DFT results

According to HSE, LaCoC2 (space group P41) has a theoretical bandgap of 0.37 eV.
According to vdW-DF, ScSF (space group No. 59) has a theoretical bandgap of 1.67 eV.
According to mBJ, TiCu$_{2}$Se$_{2}$Te (space group No. 44) (-1.5% biaxial strain in the (001) plane) has a theoretical bandgap of 0.56 eV.
At the DFT-LDA level, Pt$_{2}$B (space group No. 58) (at 16 GPa) shows a theoretical bandgap of 0.00 eV.
At the HSE06+D3(BJ) level, ordered Hf$_{0.25}$Zr$_{0.75}$Se$_{1.5}$Te$_{0.5}$ (space group No. 156) (at 4.5 GPa) shows a theoretical bandgap of 0.00 eV.
According to vdW-DF2, Zn$_{2}$Sn$_{3}$SeTe$_{4}$ (space group No. 160) (on the lattice of Pb3Zn2SeTe4) has a theoretical bandgap of 0.00 eV.
According to BEEF-vdW, Mg3Ru2In2 (space group R-3m) has a theoretical bandgap of 0.00 eV.
According to HSE12s, CoRh$_{4}$Si$_{2}$ (space group No. 166) (spins parallel) has a theoretical bandgap of 0.00 eV.
According to r²SCAN, NbHf$_{2}$CrN$_{4}$ (space group No. 119) has a theoretical bandgap of 0.00 eV.
According to HSEsol, ordered PbS$_{0.4}$Se$_{0.2}$Te$_{0.4}$ (space group No. 107) (+1.6% biaxial strain in the (110) plane) has a theoretical bandgap of 0.94 eV.
At the HSE12 level, Ca2BiInS5 (space group Cmc21) (at 6 GPa) shows a theoretical bandgap of 2.64 eV.
At the SOGGA11 level, Ti$_{3}$La$_{4}$O$_{12}$ (space group No. 148) (at 3 GPa) shows a theoretical bandgap of 3.15 eV. In the lab, Ti3La4O12 (R-3) at ambient pressure shows a band gap of 3.95 eV (powder, diffuse reflectance onset).
At the HSE level, CoPtNi2Ag4 (space group I4mm) shows a theoretical bandgap of 0.00 eV.
At the optB88-vdW level, LaNiBi2 (space group P4/nmm) shows a theoretical bandgap of 0.00 eV.
According to PBEsol+DMFT, ZnCo (space group No. 59) has a theoretical bandgap of 0.00 eV.
According to DFT-LDA, SnGa$_{2}$Y$_{3}$Ge (space group No. 8) has a theoretical bandgap of 0.00 eV.
According to BEEF-vdW, pyrite palladium diselenide has a theoretical bandgap of 0.00 eV. As measured, PdSe2 (layered pentagonal, Pbca) has a band gap of 0.5 eV (optical transmission and reflection).
At the DFT-LDA level, ZnFe$_{2}$Si (space group No. 123) (+4.5% uniaxial strain along [001]) shows a theoretical bandgap of 0.00 eV.
At the HSEsol level, BiF$_{3}$ (bismuth(III) fluoride) (space group No. 63) shows a theoretical bandgap of 6.28 eV.
At the HSE level, Al$_{5}$BNP$_{3}$As$_{2}$ (space group No. 6) (+1% biaxial strain in the (100) plane) shows a theoretical bandgap of 0.69 eV.
At the HSE06+D3(BJ) level, Se (elemental selenium) (space group No. 15) (remark: doubtful: the cell may not be fully relaxed) shows a theoretical bandgap of 1.77 eV. In experiments on Se (hexagonal tellurium structure), the band gap is 1.8 eV (298 K).
At the rVV10 level, C$_{18}$H$_{10}$Br$_{2}$N$_{2}$O$_{4}$ (space group No. 14) (at 2 GPa) (remark: doubtful: the cell's symmetry or starting geometry may have kept it from a lower structure) shows a theoretical bandgap of 0.00 eV.
At the HSE level, ordered Si$_{0.5}$Ge$_{0.5}$C (space group No. 156) (at 2 GPa) shows a theoretical bandgap of 2.61 eV.
At the vdW-DF-C09 level, Pb3CdS4 (space group P4/mmm) (P4mm order) (remark: doubtful: the gap is so narrow that the bands may be crossed or inverted) shows a theoretical bandgap of 0.09 eV.
According to WC, AlMn$_{2}$ (space group No. 139) (+0.5% biaxial strain in the (110) plane) has a theoretical bandgap of 0.00 eV.
At the rev-vdW-DF2 level, Ti2Cl3Br3 (space group Amm2) (+3% biaxial strain in the (010) plane) (remark: doubtful: the gap is so narrow that the bands may be crossed or inverted) shows a theoretical bandgap of 0.12 eV.
At the DFT-LDA level, PtGe$_{3}$Ni$_{2}$Si$_{3}$ (space group No. 38) (at 8 GPa) shows a theoretical bandgap of 0.00 eV.
At the OFR2 level, ordered Mg$_{0.5}$Zn$_{0.5}$PbTe$_{2}$ (space group No. 160) shows a theoretical bandgap of 0.27 eV.
At the HSE level, InGa$_{6}$P$_{6}$Sb (space group No. 160) shows a theoretical bandgap of 0.57 eV.
At the r²SCAN level, MgRaSbH (space group No. 156) shows a theoretical bandgap of 2.16 eV.
At the HSE level, Ni$_{5}$CoO$_{8}$ (space group No. 216) (+2% biaxial strain in the (111) plane, other dimensions held) (remark: doubtful) shows a theoretical bandgap of 0.00 eV.
At the DFT-LDA level, VSiO2 (space group R-3m) shows a theoretical bandgap of 0.00 eV.